{"formula": "SnPb3Te4", "sg": "R3m, No. 160", "xc": "optB88-vdW", "me* [m0]": 0.16}
{"formula": "LuNi5", "sg": "P6/mmm, No. 191", "xc": "GGA-PBEsol", "D(E) averaged from about 0.2 eV below to about 0.2 eV above EF [states/eV per atom]": 1.166, "spin polarisation near the Fermi level [%]": -17.44, "largest single-site spin moment (m_max) [μ_B]": 0.288}
{"formula": "InAlSb2", "sg": "R3m", "case": "at 8 GPa", "xc": "SCAN", "calculated energy band gap [eV]": 0.79}
{"formula": "Pb7SeTe6", "sg": "C2/m, No. 12", "case": "(001) plane strained biaxially by -0.8%", "xc": "GGA-PBEsol", "volume per atom [A^3/atom]": 32.4}
{"formula": "Pb6S5Se", "sg": "P-3m1, No. 164", "case": "(0001) plane strained biaxially by +1.5%", "xc": "revPBE", "me* [m0]": 0.17}
{"formula": "NbFe6Ge6", "sg": "P6/mmm, No. 191", "case": "magnetic ordering: ferromagnetic", "xc": "r2SCAN+rVV10", "magnetic moment [μB per atom]": 1.10}
{"formula": "BAs", "sg": "P63/mmc", "xc": "rev-vdW-DF2", "volume per atom [A^3/atom]": 18.4, "lab value": "BAs (F-43m): volume = 13.63 Å³/atom (diffraction)"}
{"formula": "WO3", "sg": "Pm-3m", "case": "+1.6% uniaxial strain along [001]", "xc": "GGA-PBEsol", "volume per atom [A^3/atom]": 14.0, "lab value": "unstrained WO3 (P21/c): volume = 13.24 Å³/atom (diffraction)"}
{"formula": "MgSnO3", "sg": "R32", "case": "at 5 GPa", "xc": "HSE06@PBE", "calculated lowest direct bandgap [eV]": 4.349}
{"formula": "Pb2FeTaO6", "sg": "P4/mmm, No. 123", "xc": "GGA-PBEsol", "remark": "not the ground state", "magnetic moment [μB per atom]": 0.38}
{"formula": "Cu3Au-type Pt3In", "xc": "SevenNet-l3i5 (machine-learned potential)", "bulk modulus [GPa]": 195}
{"formula": "SiO2", "sg": "P6_322, No. 182", "case": "(11-20) plane strained biaxially by -1.5%", "xc": "GGA-PBE", "remark": "doubtful: the cell may not be fully relaxed", "me* [m0]": 0.56, "lab value": "SiO2 (amorphous): electron mass = 0.5 m_e (film, tunnelling effective mass, thermally grown thin oxide, Fowler-Nordheim tunnelling)"}
{"formula": "PbZrO3", "sg": "Amm2, No. 38", "xc": "HSE06@PBE", "calculated lowest direct bandgap [eV]": 3.971}
{"formula": "FeRu", "sg": "Pm-3m, No. 221", "xc": "r2SCAN+rVV10", "remark": "doubtful", "Hill-averaged shear modulus GH [GPa]": 106.7, "polycrystalline Young's modulus (Hill) [GPa]": 278.2, "elastic stiffness coefficient c11 [GPa]": 339.4, "elastic stiffness coefficient c12 [GPa]": 185.1, "elastic stiffness coefficient c44 [GPa]": 132.6, "Poisson's ratio (Voigt–Reuss–Hill average)": 0.304}
{"formula": "ZrTiO4", "sg": "Cmmm", "xc": "GGA-PBE", "calculated lowest direct bandgap [eV]": 2.312, "lab value": "ZrTiO4 (alloy, Pbcn): band gap = 3.65 eV (diffuse reflectance at room temperature)"}
{"formula": "ordered Ga0.25Al0.75N", "sg": "P-43m, No. 215", "xc": "SevenNet-l3i5 (machine-learned potential)", "Hill-averaged shear modulus GH [GPa]": 106.8, "polycrystalline Young's modulus (Hill) [GPa]": 269.6, "elastic stiffness coefficient c11 [GPa]": 267.0, "elastic stiffness coefficient c12 [GPa]": 150.4, "elastic stiffness coefficient c44 [GPa]": 159.9, "Poisson's ratio (Voigt–Reuss–Hill average)": 0.263}
{"formula": "NiPt2", "sg": "Fm-3m, No. 225", "xc": "r²SCAN", "volume per atom [A^3/atom]": 15.7}
{"formula": "CdHgSTe", "sg": "R3m, No. 160", "case": "1.5 GPa", "xc": "Stillinger-Weber (force field)", "volume per atom [A^3/atom]": 28.3}
{"formula": "SrFeO2", "sg": "P4/mmm, No. 123", "case": "collinear AFM, moments changing sign from one (110) plane to the next", "xc": "WC", "magnetic moment [μB per atom]": 0.00}
{"formula": "B2 TiZn", "sg": "Pm-3m, No. 221", "xc": "r²SCAN", "remark": "doubtful: it includes the strain energy of another functional's geometry", "formation enthalpy [eV atom⁻¹]": -0.23}
{"formula": "CoO2", "case": "freestanding sheet, uniaxial ΔL/L0 = +1.6% along the in-plane direction orthogonal to a shortest lattice vector", "xc": "LDA", "D(E) averaged from about 0.2 eV below to about 0.2 eV above EF [states/eV per atom]": 0.805}
{"formula": "LiIn", "sg": "Pm-3m, No. 221", "xc": "GGA-PBE", "volume per atom [A^3/atom]": 19.6, "lab value": "LiIn (Fd-3m): volume = 19.53 Å³/atom (diffraction)"}
{"formula": "WC-type NbN", "case": "ε_biax = -4.5% in the (0001) plane, all other strains zero", "xc": "GGA-PBEsol", "D(E) averaged from about 0.2 eV below to about 0.2 eV above EF [states/eV per atom]": 0.104, "E(ε) − E(0) [meV atom⁻¹]": 126.1, "direction-averaged in-plane stress σip (positive for tension) [GPa]": -46.13}
{"formula": "RbSr2AsBr2", "sg": "P-6m2, No. 187", "xc": "HSE03", "calculated lowest direct bandgap [eV]": 1.016}
{"formula": "alpha-W2C", "sg": "P-3m1", "xc": "MACE-MPA-0 (machine-learned potential)", "volume per atom [A^3/atom]": 12.6}
{"formula": "GaSe", "case": "freestanding sheet, +0.8% uniaxial strain along the shortest lattice vector", "xc": "GGA-PBEsol", "remark": "without LO-TO splitting", "top zone-centre optical mode [cm⁻¹]": 311}
{"formula": "GeSSe", "sg": "P3m1, No. 156", "xc": "SevenNet-l3i5+D3(BJ) (machine-learned potential)", "Hill-averaged shear modulus GH [GPa]": 20.20, "polycrystalline Young's modulus (Hill) [GPa]": 51.36, "elastic stiffness coefficient c11 [GPa]": 113.5, "elastic stiffness coefficient c12 [GPa]": 42.72, "elastic stiffness coefficient c13 [GPa]": 15.93, "elastic stiffness coefficient c33 [GPa]": 33.08}
{"formula": "Fe5Co3Ni2", "sg": "Cmmm, No. 65", "case": "(001) plane strained biaxially by -1%", "xc": "GGA-PBEsol", "magnetic moment [μB per atom]": 1.80}
{"formula": "HfMoCN", "sg": "P-6, No. 174", "xc": "MACE-MPA-0 (machine-learned potential)", "bulk modulus [GPa]": 241}
{"formula": "Hf2NbO6", "sg": "P-3m1", "xc": "GGA-PBEsol", "formation enthalpy [eV atom⁻¹]": -3.21}
{"formula": "Li2GeS3", "sg": "Cc, No. 9", "case": "+1.12% shear, axes [001] and [010]", "xc": "LDA", "hole conductivity effective mass (directional harmonic mean) [m0]": 0.766}
{"formula": "KBiZr2O6", "sg": "Pmm2", "xc": "PBE0@PBE", "calculated lowest direct bandgap [eV]": 5.552}